Simulation summary

potassium calcium trifluoride (Cmcm), temperature: 300
functional: DFT-r2SCAN
proportion of heat-carrying phonon scattering due to four-phonon interactions in an r2SCAN BTE calculation at 300 K: 22 %
mean free path above which phonons carry half of the heat at 300 K (Boltzmann transport, r²SCAN): 4.0 nm

YZnSi (P-6m2)
functional: DFT-PBEsol
ρ(300 K): 21.2 micro-ohm cm

SrHgCl (P4/nmm)
functional: r2SCAN+rVV10, for the best-conducting or the mean polarisation
lowest plasmon energy ħω_p (highest-conductivity or averaged polarization): 4.33 eV

MgZrO3 (R3c)
functional: DFT-r2SCAN
computed band gap: 5.31 eV

scandium carbodiimide (C2/m), gap: HSE06, wavelength: 589, thickness: 500
functional: r2SCAN with independent particles and HSE06's gap, at long wavelengths
n(0) (IPA): 2.05
long-wavelength birefringence in the independent-particle approximation: 0.786

Pd<sub>4</sub>HgIn<sub>3</sub> (P4/mmm), wavelength: 800, thickness: 10
functional: PBEsol, from the optical spectrum
plasma frequency ω<sub>p</sub> of the free electrons: 6.92 eV

MgAl<sub>2</sub>Se<sub>4</sub> (R-3m)
functional: r2SCAN+rVV10
density: 3.90 g/cm³
ΔE vs. competing phases: 23 meV/atom
cohesive energy (E<sub>coh</sub>): 4.00 eV/atom

Ga(NO<sub>2</sub>)(NO<sub>3</sub>)<sub>4</sub> (C2)
functional: the Bethe-Salpeter equation (on r2SCAN's bands)
S<sub>1</sub>–T<sub>1</sub> exciton energy gap: 451.0 meV
lowest singlet exciton binding energy from the Bethe–Salpeter equation: 1.996 eV

Sc<sub>2</sub>Se<sub>2</sub>S (Immm)
functional: DFT-HSE06
computed smallest direct band-gap energy E<sub>g</sub>,dir: 1.83 eV

Li<sub>3</sub>NiMnO<sub>5</sub> (C2)
functional: r2SCAN+U
formation energy from the elements: -1.89 eV/atom

Ba<sub>6</sub>N<sub>3</sub>ClF<sub>2</sub> (P-3m1)
functional: r2SCAN+rVV10
atomic volume: 24.0 Å^3/atom

Na<sub>2</sub>MgSiS<sub>4</sub> (Pc)
functional: G₀W₀@r2SCAN, before the exciton
computed E<sub>g</sub> (G0W0, no excitonic correction): 5.49 eV

MgAgAl (Pnma)
functional: DFT-r2SCAN
density: 4.82 g/cm³
ΔE vs. competing phases: 22 meV/atom
cohesive energy (E<sub>coh</sub>): 2.85 eV/atom
density of states at the Fermi level: 0.29 per eV per atom

Sr2HgWO6 (C2/m)
functional: DFT-HSE06
computed band gap: 2.95 eV

α-quartz beryllium difluoride (P3<sub>1</sub>21)
functional: r2SCAN+rVV10
atomic volume: 10.4 Å^3/atom
measured: volume 11.21 Å³/atom (100 K, diffraction)

YbAuAl (Pnma)
functional: DFT-r2SCAN
magnetic moment per atom: 0.00 μB per atom